Calculated properties

[PET-MAD-S 1.6 (machine-learned potential)] ZrIn₃ (I4/mmm): volume = 22.1 Å³/atom
[BEEF-vdW] NaInTe₂ (P-3m1): volume = 31.6 Å³/atom [measured: NaInTe2 (I4/mcm): volume = 31.53 Å³/atom (diffraction)]
[HSE06] Zr₂CO (R-3m): volume = 12.5 Å³/atom
[r2SCAN] Nb₂Co₃Rh₃ (Fmmm): volume = 13.2 Å³/atom
[r2SCAN] Al3GaC2O2 (Fmm2): volume = 11.4 Å³/atom
[r2SCAN+D3(BJ)] VF₂Cl₂ (P2/c), 6 GPa: volume = 15.4 Å³/atom
[r2SCAN] Cd2Hg2SeS2Te (Pm): volume = 28.8 Å³/atom
[PET-OMat-S (machine-learned potential)] Ta3In (Cmmm): volume = 19.2 Å³/atom
[HISS] triclinic CaGe₂O₅, (100) in-plane biaxial strain of -2%: volume = 10.9 Å³/atom [measured: unstrained CaGe2O5 (P-1): volume = 11.35 Å³/atom (diffraction)]
[optB88-vdW] VRuSi (I4mm): volume = 13.1 Å³/atom
[LDA] La₆Pb₃O₂ (I4/mmm): volume = 28.1 Å³/atom
[PBEsol] LaRu₂Ge₂ (I4/mmm): volume = 18.3 Å³/atom